Compound & Space group & Case & measured & Functional & Result \\
\hline
Ag2 Cd1 S1 Sn1 Te3 & P1, triclinic & - & - & hybrid DFT (HSE06) & theoretical smallest direct gap 0.90 eV \\
cubic K2SnCl6 & Fm-3m & - & - & hybrid DFT (HSE06) & theoretical smallest direct gap 3.72 eV \\
LiMgSbO4 & P4122 & no spin & - & r²SCAN+rVV10 & theoretical smallest direct gap 3.85 eV \\
scheelite-type CaMoO4 & I41/a & - & band gap = 4.5 eV (tetragonal scheelite, single crystal, optical absorption) & hybrid DFT (HSE06) & theoretical smallest direct gap 4.88 eV \\
Ag2 Ba1 O2 & I41/amd, tetragonal & - & - & hybrid DFT (HSE06) & theoretical smallest direct gap 3.06 eV \\
Na2Mn3O7 & P-1 & - & - & hybrid DFT (HSE06) & theoretical smallest direct gap 3.50 eV \\
La1 P1 S1 & Pnma, orthorhombic & - & - & hybrid DFT (HSE06) & theoretical smallest direct gap 1.30 eV; theoretical E_gap with SO coupling 0.74 eV \\
F6 Mg1 Sn1 & R-3, rhombohedral & - & - & hybrid DFT (HSE06) & theoretical smallest direct gap 7.86 eV \\
MgHgSi2As4 & I-4 & - & - & hybrid DFT (HSE06) & theoretical smallest direct gap 1.55 eV \\
Ag2 Ga2 S1 Te3 & C2, monoclinic & - & - & hybrid DFT (HSE06) & theoretical smallest direct gap 1.37 eV; theoretical E_gap with SO coupling 1.22 eV \\
BaCa2As2 & P-3m1 & - & - & hybrid DFT (HSE06) & theoretical smallest direct gap 2.21 eV; theoretical E_gap with SO coupling 2.01 eV \\
Cr1 O3 Y1 & Pnma, orthorhombic & - & - & hybrid DFT (HSE06) & theoretical smallest direct gap 4.51 eV \\
Cu1 F6 V1 & P-1, triclinic & - & - & r²SCAN+U & theoretical smallest direct gap 1.48 eV \\
Cu2 S4 Si1 Zn1 & Pmn21, orthorhombic & - & smallest direct gap = 3.32 eV (wurtz-stannite, 300 K) & hybrid DFT (HSE06) & theoretical smallest direct gap 2.72 eV \\
beta-La2WO6 & P212121 & - & - & hybrid DFT (HSE06) & theoretical smallest direct gap 4.81 eV \\
Sr3Hf2O7 & Ccce & - & - & hybrid DFT (HSE06) & theoretical smallest direct gap 5.73 eV \\
Ca1 O6 Pb1 Zr2 & Pmc21, orthorhombic & - & - & r²SCANh & theoretical smallest direct gap 4.50 eV; calculated density 6.45 g/cc; energy above the convex hull of competing phases 32 meV per atom \\
K4ZnP2 & R-3m & - & - & hybrid DFT (HSE06) & theoretical smallest direct gap 1.70 eV \\
rankinite (Ca3Si2O7) & - & - & - & hybrid DFT (HSE06) & theoretical smallest direct gap 6.17 eV \\
ordered InSb0.75P0.25 & Pmm2, orthorhombic & - & - & hybrid DFT (HSE06) & theoretical smallest direct gap 0.23 eV; calculated density 5.47 g/cc; energy above the convex hull of competing phases 30 meV per atom \\
Na2 Se1 & P63/mmc, hexagonal & - & - & hybrid DFT (HSE06) & theoretical smallest direct gap 2.04 eV \\
Fe1 Ta1 Te3 & P21/m, monoclinic & - & - & hybrid DFT (HSE06) & theoretical smallest direct gap 0.47 eV \\
CsBrO4 & I41/amd & - & - & hybrid DFT (HSE06) & theoretical smallest direct gap 5.60 eV \\
K1 O6 Sb1 Te1 & Imma, orthorhombic & - & - & hybrid DFT (HSE06) & theoretical smallest direct gap 3.23 eV \\
Ag1 Al2 Li1 Se4 & I-4, tetragonal & - & - & hybrid DFT (HSE06) & theoretical smallest direct gap 3.18 eV \\
Cl1 H2 O2 Y1 & P21/m, monoclinic & - & - & hybrid DFT (HSE06) & theoretical smallest direct gap 6.20 eV \\
Al2 Se1 Te2 & Imm2, orthorhombic & - & - & hybrid DFT (HSE06) & theoretical smallest direct gap 2.70 eV \\
HgPtTeO6 & P-31c & - & - & hybrid DFT (HSE06) & theoretical smallest direct gap 2.39 eV \\
Mg2 N8 Si5 & Cc, monoclinic & - & - & hybrid DFT (HSE06) & theoretical smallest direct gap 4.78 eV \\
Ba3 O5 Si1 & I4/mcm, tetragonal & - & - & hybrid DFT (HSE06) & theoretical smallest direct gap 5.00 eV \\
B20 RuGe & - & - & band gap = 0.15 eV (B20 cubic, ceramic, electrical resistivity) & hybrid DFT (HSE06) & theoretical smallest direct gap 0.70 eV \\
O13 V6 & P-1, triclinic & - & O13 V6 (monoclinic, C2/m): density = 3.9 g/cm³ & hybrid DFT (HSE06) & theoretical smallest direct gap 2.33 eV; calculated density 3.92 g/cc; energy above the convex hull of competing phases 13 meV per atom \\